With DFT (r2SCAN), we obtain for Sc₃O₄ (space group No. 139) a magnetic moment of 0.0 μB per atom.

Calculations on NiGe2 (space group Pnnm) with DFT (r2SCAN) yield a theoretical density of 7.37 g/cm3, a cohesive energy (E_coh) of 4.20 eV/atom and a total density of states (TDOS) at E_F of 0.346 per eV per atom.

Calculations on TaAlSi (space group No. 43) with G0W0 from r²SCAN yield a hot-electron lifetime at 2 eV (G0W0) of 9.3 fs, an electron inelastic mean free path λ at 2 eV in the G0W0 approximation of 3.1 nm, an electron inelastic mean free path λ at 5 eV in the G0W0 approximation of 1.1 nm, a G0W0 quasiparticle lifetime of holes 2 eV below the Fermi level of 5.8 fs and an inelastic mean free path (IMFP) of 2 eV holes from G₀W₀ of 2.0 nm.

With DFT (r2SCAN), we obtain for Ni₃Cu₅Zn₅Ga₂ (space group No. 99) (remark: the magnetic order is undecided) a magnetic moment of 0.0 μB per atom.

With PBEsol, with the gap widened to HSE06's, we obtain for ordered In₀.₄Al₀.₆Sb (space group No. 5) (carriers: electrons) an ε_∞ (scissor-corrected to the HSE06 gap) of 11.0 and a static dielectric constant with the band gap corrected to the HSE06 value of 12.7.

Calculations on InGa3S4 (space group P3m1) with r²SCAN+rVV10 yield a magnetic moment of 0.0 μB per atom.

With DFT (r2SCAN), we obtain for the (01-12) surface of CuPd2Ir3O6 (space group P-3m1) a workfunction of 4.7 eV.

With DFT (r2SCAN), we obtain for WO₃ (space group No. 217) a mean atomic volume of 14 A^3/atom. In the lab, WO3 (P21/c) shows a volume of 13.22 Å³/atom (diffraction).

With DFT (r2SCAN), we obtain for NiIrBe₃ (space group No. 107) a formation energy of -0.5 eV/atom.

With r²SCAN+rVV10, we obtain for Cs2ZnSnS4 (space group C2/c) a bulk modulus K of 29 GPa.

With r²SCAN+rVV10, we obtain for BiTeBr (space group No. 156) a mean atomic volume of 35 A^3/atom.

Calculations on Be₁₀O₇N₂ (space group No. 160) with DD-RSH-CAM yield a calculated lowest direct band-to-band transition energy minus band gap in DD-RSH-CAM of 1.11 eV.

With revTPSS, we obtain for SrBi₄Ta₂O₁₁Te (space group No. 26) a magnetic moment of 0.0 μB per atom.

With r²SCAN+U, we obtain for TiGeVO₆ (space group No. 113) a theoretical density of 5.00 g/cm3 and a decomposition energy (negative if stable) of 13 meV per atom.

With DFT (r2SCAN), we obtain for Sc₂Tc₃Ru (101̄1) (space group No. 194) a workfunction of 3.5 eV.

With DFT (r2SCAN), we obtain for NiPb₂ (space group No. 136) a mean imaginary relative permittivity ε″ due to interband transitions in the 800–2500 nm range of 33.4, a mean absorption cross section per unit volume of a small sphere in water at wavelengths from 700 to 1350 nm of 4.2 μm² per μm³ and a mean absorption cross section per unit volume of a small sphere in water at wavelengths from 400 to 700 nm of 11.5 μm² per μm³.